DFT results

Crystal & Space group & Case & expt. & Theory & Remark & Result \\
\hline
Cs2Sc2Sn3O10 & C2/m & - & - & r²SCAN & - & bulk modulus B0 104 GPa \\
YFe4Si2 (yttrium iron silicide) & Pnnm & - & - & r²SCAN & - & volume 14 Å3/atom \\
ScThS3 (scandium thorium sulfide) & Cmcm & - & - & r²SCAN & - & net magnetic moment μ 0.0 Bohr magnetons per atom \\
gadolinium tantalate (GdTaO4) & P2/c & - & - & r²SCAN & - & crystallographic density Dx 8.81 g/cc; energy relative to the most stable decomposition products -63 meV per atom; E_coh per atom 7.40 eV per atom \\
Fe5Pd3B & Pm & - & - & r²SCAN & - & formation energy 0.1 eV per atom \\
ZnMnCrO4 (zinc manganese chromium oxide) & C2/c & element: Mn & - & r²SCAN+U+V & - & average U value from linear response theory with r²SCAN 6.26 eV; average metal–ligand intersite Hubbard V from linear response (r2SCAN) 0.85 eV \\
CeHfF7 (cerium hafnium fluoride) & P21 & - & - & r²SCAN & - & formation energy -4.2 eV per atom \\
ThIrP (thorium iridium phosphide) & I41md & - & - & r²SCAN & - & volume 20 Å3/atom \\
La-Sc-Al compound LaScAl2 & P4/mmm & - & - & r²SCAN & - & volume 23 Å3/atom \\
ThBe2C2 (thorium beryllium carbide) & P-3m1 & - & - & r²SCAN & - & crystallographic density Dx 7.55 g/cc; energy relative to the most stable decomposition products 205 meV per atom; E_coh per atom 5.88 eV per atom \\
potassium pyrophosphate (K4P2O7) & P63/mmc & - & - & r²SCAN & - & net magnetic moment μ 0.0 Bohr magnetons per atom \\
Ti-Zn-Ga compound TiZnGa2 & P4/mmm & - & - & r²SCAN & - & formation energy -0.4 eV per atom \\
AgBi3S5 & C2/m & - & volume = 24.56 Å³/atom (293 K, diffraction) & r²SCAN+rVV10 & - & volume 24 Å3/atom \\
K2FeO3 (potassium iron oxide) & P21/c & - & - & r²SCAN & - & formation energy -1.7 eV per atom \\
LiCr2O4 & P21/c & double counting: following, kelvin: 600 & - & PBEsol+DMFT at 600 K & - & magnetic-ion character at the poorer band edge in DMFT, set to 0 if gapless or if a wide band determines the gap 0.0 %; average long-lived magnetic moment of the Cr atoms from DMFT 2.4 μ_B \\
ScNi2Si2 (scandium nickel silicide) & I4/mmm & - & - & r²SCAN & - & net magnetic moment μ 0.0 Bohr magnetons per atom \\
Na3Lu4AuO8 & R-3m & - & - & r²SCAN & - & r2SCAN high-frequency relative permittivity 3.98 \\
TiNbV & P4/nmm & - & - & r²SCAN & - & formation energy 0.0 eV per atom \\
Rb2Pt3Te4 (rubidium platinum telluride) & Fddd & temperature: 300 & - & self-consistent phonons (a learned potential corrected by PBEsol, on DFT's structure as the potential relaxed it when warm) & - & lowest static phonon frequency in the superlattice at 300 K (SCPH, PBEsol-corrected potential) 8 cm-1; lowest static phonon frequency among modes that double the unit cell at 300 K from SCPH using a potential corrected to PBEsol 8 cm-1; static frequency ω of the lowest-lying q = 0 optical phonon at T = 300 K by SCPH on a PBEsol-corrected potential 12 cm-1; σ^A (300 K, with ZPM, SCPH, PBEsol-corrected MLIP) 0.25; atomic volume at 300 K from SCPH with a PBEsol-corrected machine-learning potential 31.70 Å3/atom; vibrational Helmholtz free energy F_vib at T = 300 K from SCPH calculations with a PBEsol-corrected interatomic potential -72.5 meV per atom \\
Sc2CoNi3Si4 (scandium cobalt nickel silicide) & P-4m2 & - & - & r²SCAN & - & theoretical bandgap 0.0 eV \\
RbAs (rubidium arsenide) & P212121 & - & - & r²SCAN+rVV10 & with a line 91% as strong at 97 cm⁻¹ & ν of the most intense IR absorption 113 cm-1 \\
KLu(SO4)2 & C2 & - & - & r²SCAN & - & crystallographic density Dx 4.07 g/cc; energy relative to the most stable decomposition products 8 meV per atom; E_coh per atom 5.02 eV per atom \\
Mg2Zr5O12 (magnesium zirconium oxide) & P-1 & - & - & PBE & - & formation energy -3.2 eV per atom \\
Li2MgF4 (lithium magnesium fluoride) & P4122 & - & - & HSE06 & - & theoretical bandgap 10.1 eV \\
NbCoCuAl4 & P4/mmm & - & - & r²SCAN & - & formation energy -0.4 eV per atom \\
BaPd2Sb2 (barium palladium antimonide) & I4/mmm & - & - & r²SCAN & - & formation energy -0.9 eV per atom \\
CsZnP (cesium zinc phosphide) & P63/mmc & - & - & r²SCAN+rVV10 & - & theoretical smallest direct band-gap energy Eg,dir 1.12 eV \\
RbIrTe2 (rubidium iridium telluride) & R-3m & - & - & r²SCAN & - & volume 29 Å3/atom \\
MoO3 & P21/m & no spin & - & r²SCAN+rVV10 & - & rigidity modulus 34.5 GPa; Young's modulus 82.6 GPa \\
TiIrGe (titanium iridium germanide) & Pnma & - & - & r²SCAN & - & formation energy -0.8 eV per atom \\
hexachlorobenzene (C6Cl6) & P-1 & - & C6Cl6 (P21/c): formation enthalpy = -127.6 kJ/mol (298 K, quoted from CRC Handbook) & r²SCAN+rVV10 & - & formation energy -0.1 eV per atom \\
Li3Mn2OsO6 (lithium manganese osmium oxide) & C2/m & - & - & r²SCAN+U & - & net magnetic moment μ 0.6 Bohr magnetons per atom \\